How well do first-principles methods describe Ti5Ga4 (P63/mcm)?

Lattice constant c. Experiment gives 5.452 Å (Ti5Ga4 type). Calculations give 5.331 Å with DFT (PBEsol) and 5.396 Å with r2SCAN meta-GGA.

Volume. In the lab it is 16.21 Å³/atom (diffraction). Calculations give 15.86 Å³/atom with PET-MAD-S 1.6 (machine-learned potential), 15.54 Å³/atom with DFT (PBEsol), 16.07 Å³/atom with MACE-MPA-0 (machine-learned potential), 16 Å³/atom with r2SCAN meta-GGA and 16.17 Å³/atom with DFT (PBE).

Lattice constant a. In the lab it is 7.861 Å (diffraction). Calculations give 7.823 Å with r2SCAN meta-GGA and 7.778 Å with DFT (PBEsol).